First-principles data

[HSE06] LaRuIn5 (P4/mmm): K0 = 75 GPa
[HSE06] SrCaNCl (P-3m1) (remark: doubtful): hole conductivity effective mass (directional harmonic mean) = 4.124 m_e
[PBEsol] ScAgO2 (P63/mmc), +1% biaxial strain in the (0001) plane: out-of-plane strain ε⊥ for the (0001) orientation = -0.508 %
[PET-MAD-S 1.6 (machine-learned potential)] Ge2N2O (Cmc21), -2% uniaxial strain along [010]: V/N = 13.5 Å³ per atom; vs experiment: unstrained Ge2N2O (Cmc21): volume = 13.68 Å³/atom (diffraction)
[r2SCAN] Ge (C2/m) (remark: without LO-TO splitting): maximum zone-center phonon frequency (no LO-TO splitting) = 310 cm⁻¹; vs experiment: Ge (diamond type, Fd-3m): highest zone-centre phonon = 301 cm⁻¹ (Raman scattering)
[PBEsol] InGaPSb (Pmm2), +3% biaxial strain in the (100) plane (remark: without LO-TO splitting): maximum zone-center phonon frequency (no LO-TO splitting) = 287 cm⁻¹
[PBE0] Pb2CdSnTe4 (R-3m): theoretical Eg^dir = 1.451 eV
[r2SCAN] Ba2LuZrO6 (C2/m): wavenumber of the lowest-lying optical phonon at the Brillouin zone centre (negative if imaginary) = 31.12 cm⁻¹